Simulation summary

GFN1-xTB (tight binding) predicts that ordered In0.25Ga0.25Al0.5P0.75As0.25 (Pmm2, No. 25) has a mean atomic volume of 22.7 A^3/atom. DFT (PBEsol) gives CoNi3Al4 (P4/mmm, No. 123) a mean atomic volume of 11.6 A^3/atom. DFT (PBE) predicts that KPb2PBr2 (P-6m2, No. 187) (at 2 GPa) has a mean atomic volume of 30.6 A^3/atom. DFT (PBE) gives Ag2Cu7Sn2Bi (P3m1, No. 156) a mean atomic volume of 16.4 A^3/atom. PBE+D3(BJ) predicts that Ta3RuS7Se (P3m1, No. 156) has a mean atomic volume of 18.1 A^3/atom. DFT (PBE) predicts that strontium bromide iodide (SrIBr) (P4/nmm, No. 129) (at 0.5 GPa) has a mean atomic volume of 38.4 A^3/atom. DFT (PBEsol) predicts that TaNbVN3 (P3m1, No. 156) (at 8 GPa) has a mean atomic volume of 9.6 A^3/atom. Experiment gives ZrSiO4 (I41/amd) a volume of 10.94 Å³/atom (diffraction). SevenNet-0 (machine-learned potential) gives zirconium silicate (ZrSiO4) (F-43m, No. 216) a mean atomic volume of 24.0 A^3/atom. PBEsol+D3(BJ) gives Sn2SbI (P3m1) a mean atomic volume of 35.8 A^3/atom. GFN1-xTB (tight binding) predicts that Sn6O (P-31c) has a mean atomic volume of 18.0 A^3/atom. DFT (PBE) predicts that Cd3InGaO6 (R3m, No. 160) (at 10 GPa) has a mean atomic volume of 14.0 A^3/atom. PET-OMAD-S (machine-learned potential) predicts that Pt3PdGe2Si2 (Pm) (+0.8% uniaxial strain along [100]) has a mean atomic volume of 15.5 A^3/atom.